Computed values

crystal & symmetry & theory & remark & K_0 [GPa] & measured \\
\hline
Ba2Pd & I4/mmm & HSE & - & 18 & - \\
Ge2AlTaO6 & R-3m & HSE & - & 149 & - \\
Ga5AlP2As4 & R3 & GGA-PBEsol & - & 75 & - \\
ZrGeO4 & Cmmm & GGA-PBEsol & - & 218 & ZrGeO4 (I41/a): bulk modulus = 238 GPa (high-pressure angle-dispersive powder X-ray diffraction) \\
Mg3Nb2O8 & C2/m & MACE-MPA-0 (machine-learned potential) & - & 104 & - \\
CuIn4 & Pm-3m & GGA-PBEsol & - & 47 & - \\
NaZnCdAlSe3S & P1 & MACE-MPA-0 (machine-learned potential) & - & 41 & - \\
Zn6SeTe5 & R3 & Stillinger-Weber (force field) & - & 60 & - \\
Au2CuSi & P4/mmm & GGA-PBEsol & - & 150 & - \\
AlVO4 & F-43m & GGA-PBEsol & - & 100 & - \\
C2HgN2Te2 & P21/c & PET-MAD-S 1.6+D3(BJ) (machine-learned potential) & doubtful: it relaxed to a cell whose proportions differ from the given one's by over 8% & 14 & - \\
CdZn3Pb2O8 & R-3m & PET-OMAD-S (machine-learned potential) & - & 136 & - \\
Mo2GaC & P-6m2 & PET-OMAD-S (machine-learned potential) & - & 213 & - \\
RuPtNiAl3 & P4mm & SevenNet-l3i5 (machine-learned potential) & - & 178 & - \\
Y6Hg2AlIn3 & I4mm & GGA-PBEsol & - & 69 & - \\
Ti2TaNb3 & Cmmm & GGA-PBEsol & - & 154 & - \\
ScZrZn & P4/nmm & HSE & - & 83 & - \\
Pb4SSe2Te & Cmmm & GGA-PBEsol & - & 52 & - \\
Zn3Al & Pm-3m & DFT-LDA & - & 95 & - \\
RbKAuAs & Ama2 & MACE-MPA-0 (machine-learned potential) & - & 20 & - \\
Sr2Sc2O2S3 & C2/m & GGA-PBEsol & - & 58 & - \\
Ba2Au3 & R-3m & GGA-PBEsol & - & 40 & - \\
MoTlOCl4 & C2 & rVV10 & - & 21 & - \\
Y2HfP3 & I4/mmm & GGA-PBEsol & - & 110 & - \\
La2OsPd & Amm2 & PET-OMat-S (machine-learned potential) & doubtful: it relaxed to a cell whose proportions differ from the given one's by over 8% & 75 & - \\
TiIn4N5 & I-4m2 & PET-MAD-S 1.6 (machine-learned potential) & - & 145 & - \\
Mg4S2SeTe & I-42m & SevenNet-l3i5 (machine-learned potential) & - & 44 & - \\
Ag2Si & R-3m & HSE & - & 86 & - \\
Cs2AgPBr6 & Fm-3m & GGA-PBEsol & - & 30 & - \\
ReTiB2 & Amm2 & PET-OMat-S (machine-learned potential) & - & 272 & - \\
B4N3P & P3m1 & PET-OMat-S (machine-learned potential) & - & 260 & - \\
Cs2ScInTe4 & C2 & PET-OMat-S (machine-learned potential) & - & 9 & - \\